Simulation summary

## hexagonal WNbSb₂ (P6̄m2)
PBEsol results
remark: doubtful: it includes the strain energy of another functional's geometry
formation energy: 0.21 eV per atom

## rhombohedral GaAlN₂ (R3̄m)
PBEsol results
bulk modulus: 248 GPa

## B2 MnZn
RPBE results
volume: 14.4 Å³ per atom
experiment: volume 14.47 Å³/atom (diffraction)

## orthorhombic Pb₂SnSe₃ (Cmcm)
optB88-vdW results
remark: doubtful: it includes the strain energy of another functional's geometry
energy relative to the P2/m order: 2.341 meV/atom

## orthorhombic Y₃Ru (Pnma), biaxially strained by -3% in the (001) plane
PBEsol results
longest distance from Y to its first shell of neighbours: 2.951 Å
strain normal to the (001) plane: 2.964 %

## tetragonal RbAgO (I4/mmm), biaxially strained by -0.5% in the (001) plane
HSE06@PBE results
theoretical smallest direct gap: 3.005 eV

## monoclinic Y₂Ga₃Al₃N₈ (Pm)
PBEsol results
density: 5.027 g/cm³
mean distance to the nearest neighbour: 1.931 Å
lattice constant a: 5.575 Å
lattice constant b: 3.219 Å
lattice constant c: 10.84 Å
β of the conventional cell: 99.87 °

## monoclinic ScCu₂InO₄ (C2/m), +1% [001] uniaxial strain
PBEsol results
lowest optical phonon at the zone centre (negative if imaginary): 63.13 cm⁻¹

## HfS₂, two-dimensional structure
PBEsol results
theoretical smallest direct gap: 1.968 eV

## PdSe2 (Pa-3)
rev-vdW-DF2 results
lattice constant a: 6.226 Å
density: 7.274 g/cm³
mean distance to the nearest neighbour: 2.511 Å
shortest distance from Pd to its first shell of neighbours: 2.604 Å
longest distance from Pd to its first shell of neighbours: 2.604 Å
experiment: PdSe2 (distorted pyrite-type orthorhombic, Pbca): density 6.77 g/cm³

## orthorhombic LiCrTiO₄ (Imma), (010) plane strained biaxially by +2.4%, remaining dimensions unchanged
LDA results
magnetic moment: 0.00 μB per atom

## orthorhombic GeS (Pnma)
rVV10 results
shear modulus (Hill average): 19.57 GPa
Young's modulus (Hill average): 48.59 GPa
Poisson's ratio (Hill average): 0.241

## orthorhombic TaNb₃O₈ (Cmmm)
r2SCAN results
remark: doubtful: this method may have relaxed the cell to another structure than the given one
density of states within about 0.4 eV of the Fermi level: 0.326 states/eV per atom

## In5P3Sb2 (Cm), +3.6% biaxial strain in the (001) plane, other dimensions held
PBEsol results
mean distance to the nearest neighbour: 2.656 Å
shortest distance from P to its first shell of neighbours: 2.582 Å
longest distance from P to its first shell of neighbours: 2.672 Å

## Cd4S3Se (P3m1), -1.5% biaxial strain in the (0001) plane
GLLB-SC results
hole mass (harmonic mean over directions): 0.424 m_e

## antiperovskite Cr₃PtN, biaxially strained by +1.2% in the (111) plane
PBE results
lattice constant a: 3.857 Å
density: 10.56 g/cm³
mean distance to the nearest neighbour: 2.085 Å
shortest distance from N to its first shell of neighbours: 1.929 Å
longest distance from N to its first shell of neighbours: 1.929 Å
strain normal to the (111) plane: -0.891 %
experiment: unstrained Cr3PtN (Pm-3m): a = 3.879 Å (experimental column of Table 9.1)

## tetragonal InNaO (P4/mmm), (001) plane strained biaxially by +2.4%, remaining dimensions unchanged
PBE+rVV10L results
density of states within about 0.2 eV of the Fermi level: 0.224 states/eV per atom
mean Fermi velocity: 5.300 10⁵ m/s
energy relative to the unstrained cell: 4.812 meV/atom
mean in-plane stress, positive in tension: 1.869 GPa

## MoTe₂, two-dimensional structure
LDA results
remark: doubtful
density of states within about 0.2 eV of the Fermi level: 0.204 states/eV per atom

## monoclinic Ga₃AlAs₃Bi (Pm)
PBEsol results
formation energy: -0.19 eV per atom

## rhombohedral ZnZrI₆ (R3), [112̄0]–[11̄00] shear strain: +4.5%
PBE+D3(BJ) results
remark: doubtful
electron effective mass: 0.65 electron masses

## Rb6ClBr5 (C2/m), -0.5% biaxial strain in the (100) plane
r2SCAN results
electron effective mass: 0.34 electron masses

## TaV2MoCN3 (P3m1)
r2SCAN results
remark: doubtful: it includes the strain energy of another functional's geometry
formation energy: -0.83 eV per atom

## tetragonal AsGaAl₂N₄ (P4̄2m)
PBEsol results
volume: 11.8 Å³ per atom

## trigonal MgCd₃Zn₂S₆ (P3m1)
PBEsol results
elastic constant C13: 45.99 GPa
elastic constant C33: 116.3 GPa
elastic constant C44: 17.26 GPa
Poisson's ratio (Hill average): 0.356
longitudinal speed of sound in a polycrystal: 4.692 km/s
transverse speed of sound in a polycrystal: 2.221 km/s